compound; symmetry; case; functional; remark; result; observed
InPb; R-3m; -; PBEsol; -; bulk modulus 40 GPa; -
CrMoN₂; Cm; -; SevenNet-l3i5 (machine-learned potential); -; formation energy -0.46 eV per atom; -
SnCdSeTe; -; 2D sheet, constrained to the SnGeSeTe lattice; rev-vdW-DF2; -; "mean distance to the nearest neighbour 2.846 Å; height between the outermost atoms 9.220 Å; mean distance from the Cd site to its 3 nearest neighbours 2.856 Å"; -
Sr₂PbTiO₆; Amm2; -; PBEsol; -; formation energy -2.41 eV per atom; -
ordered Zr₀.₅Ti₀.₅O₂; R-3m; P = 6 GPa; rigid-ion Morse (force field); -; volume 10.3 Å³ per atom; -
Y₂Al₃B₃N₈; Pm; constrained to the In₂Al₃B₃N₈ lattice; LAK; -; electron effective mass 1.35 electron masses; -
ordered Zr₀.₅Ti₀.₅N; P4/mmm; +1% uniaxial deformation along [001]; PBE; -; "lattice constant a 3.141 Å; lattice constant c 4.474 Å; density 6.288 g/cm³; mean distance to the nearest neighbour 2.221 Å; shortest distance from Ti to its first shell of neighbours 2.221 Å; longest distance from Ti to its first shell of neighbours 2.237 Å"; -
spherocobaltite (CoCO₃); -; uniaxial ε_[0001] = +3%, ε⊥ = 0; PBEsol; -; largest spin moment on one atom 2.507 μB; -
NaCl-type InTe; -; -; PET-OMat-S (machine-learned potential); -; volume 31.1 Å³ per atom; volume 29.22 Å³/atom (diffraction)
NbRe₂; I4/mmm; -; PBE; -; calculated band gap 0.00 eV; -
cubic PrO₂; -; P = 4 GPa; rSCAN; -; calculated band gap 0.00 eV; PrO2 (fluorite, Fm-3m) at ambient pressure: band gap 2.0 eV (powder, diffuse reflectance)
ordered Ta₀.₅Nb₀.₅P; C2/m; -; MACE-MPA-0 (machine-learned potential); -; volume 16.3 Å³ per atom; -
Bi2Te3; -; sheet, +1% biaxial strain in its plane; PBE+D3(BJ); without LO-TO splitting; highest zone-center phonon 148 cm⁻¹; -
In₆Se₅S; -; 2D sheet; PBE0@PBE; doubtful; electron affinity 3.77 eV; -
MoCu₅; R-3c; -; PBE; -; density of states within about 0.4 eV of the Fermi level 0.805 states/eV per atom; -
CrTiNbN₃; P-3m1; +1.2% uniaxial deformation along [0001]; RPBE; -; magnetic moment 0.37 μB per atom; -